[GW (G₀W₀@PBE)] Cu2ScAlO4 (copper scandium aluminum oxide) in #164: calculated direct gap Eg,dir = 3.522 eV
[HSE06@PBE] ordered Ge0.5Si0.5O2 in #5, under biaxial strain of +1.5% in the (001) plane, other dimensions fixed: calculated direct gap Eg,dir = 5.740 eV
[PBEsol] ordered Ge0.25Sn0.75O2 in #65: calculated direct gap Eg,dir = 0.848 eV
[HSE06] ordered Si0.5Ge2.5P4 in #6: calculated direct gap Eg,dir = 0.310 eV
[MS2] beta-Li3N in P63/mmc: calculated direct gap Eg,dir = 2.458 eV
[PBEsol] AgIn5Te8 (silver indium telluride) in #5 (remark: doubtful: the gap is so narrow that the bands may be crossed or inverted): calculated direct gap Eg,dir = 0.119 eV; vs observed: AgIn5Te8 (alloy, I-42m): band gap = 0.99 eV (UV-vis absorption)
[PBE0@PBE] LiO4Cl, sheet: calculated direct gap Eg,dir = 9.430 eV
[GW (G₀W₀@PBE)] CaF2 (calcium fluoride) in #225, under biaxial strain of +1% in the (111) plane, other dimensions fixed: calculated direct gap Eg,dir = 11.12 eV; vs observed: unstrained CaF2 (fluorite, Fm-3m): smallest direct gap = 11.7 eV (single crystal, Γ15-Γ1 interband transition, above exciton peak, reflection spectra)
[HSE06@PBE] Ga2AlAs2Sb in #8, +1.5% shear, axes [001] and [010]: calculated direct gap Eg,dir = 0.668 eV
[mBJ] Ta3VO10 (tantalum vanadium oxide) in #6, at p = 8 GPa: calculated direct gap Eg,dir = 1.881 eV
[HSE06] ordered Al0.75Ga0.25As in #215, -1.5% isotropic strain within the (111) plane: calculated direct gap Eg,dir = 1.945 eV; vs observed: unstrained Al0.75Ga0.25As (alloy, F-43m): smallest direct gap = 2.42 eV (300 K, Schottky barrier photoresponse)
[PBE0@PBE] LiAgClBr in #123, -2.4% isotropic strain within the (100) plane: calculated direct gap Eg,dir = 5.042 eV